First-principles data

| Compound | Space group | Case | Method | Remark | Result | experiment |
|---|---|---|---|---|---|---|
| wurtzite ZnTe | P63mc | - | HSE | - | calculated widest gap near the Fermi level 2.186 eV; calculated gap between filled and empty levels 2.186 eV | ZnTe (P63mc): band gap 2.3 eV (nanostructure, micro-photoluminescence of single nanowires at room temperature) |
| rhombohedral SnGe4Si9 | R3m, no. 160 | neutral Ge-on-Si antisite defect (GeSi) (site 8 of 9), 42-atom cell | r²SCAN | - | density of states within about 0.4 eV of the Fermi level 0.066 states/eV per atom | - |
| Y6As2SbBi3 | P-1 | neutral Y vacancy (next to 3 As and 3 Bi), 36-atom cell | MS0 | - | density of states within about 0.4 eV of the Fermi level 0.265 states/eV per atom | - |
| hexagonal YbAgBi | P6_3mc, no. 186 | As on the Bi site (AsBi), 1 in 12 | HSE | doubtful: it includes the strain energy of another functional's geometry | substitution energy -0.3 eV | - |
| RuSbAs | P21/c | (010) surface, 6.4 Å film | GGA-PBEsol | - | surface energy 1.3 J/m² | - |
| orthorhombic Ti5TaAl6 | Cmmm, no. 65 | - | LDA | - | density of states within about 0.4 eV of the Fermi level 0.816 states/eV per atom | - |
| monoclinic strontium sulphite | P2_1/m, no. 11 | - | MACE-MPA-0+D3(BJ) (machine-learned potential) | - | formation energy -2.4 eV per atom | SrSO3 (phase not stated): formation enthalpy -1177 kJ/mol (298 K) |
| triclinic Pt2Pd4GeSi2 | P1, no. 1 | neutral Pd-on-Pt antisite defect (PdPt) (3-fold site), 27-atom cell | r²SCAN | - | mean outward shift of the defect site's first shell of neighbours 0.030 Å; largest shift of a host atom 0.109 Å | - |
| (010) monoclinic Ba2RuO2Se2 surface | C2/m, no. 12 | 10.0 Å film | HSE | - | ionization energy 3.3 eV | - |
| cubic MnCo2Sn | Fm-3m, no. 225 | Ga on the Co site (GaCo), 25% Ga | TM | - | density of states within about 0.4 eV of the Fermi level 0.367 states/eV per atom; spin polarisation near the Fermi level 14.69 %; net spin moment of the cell 10.12 μB; largest spin moment on one atom 3.329 μB | - |
| rhombohedral NaLi5O6 | R32, no. 155 | - | GGA-PBEsol | - | static dielectric constant 16 | - |
| Ga8Te3Se5 | Cm | sheet, 2 layers | rVV10 | - | calculated smallest direct gap 0.847 eV | - |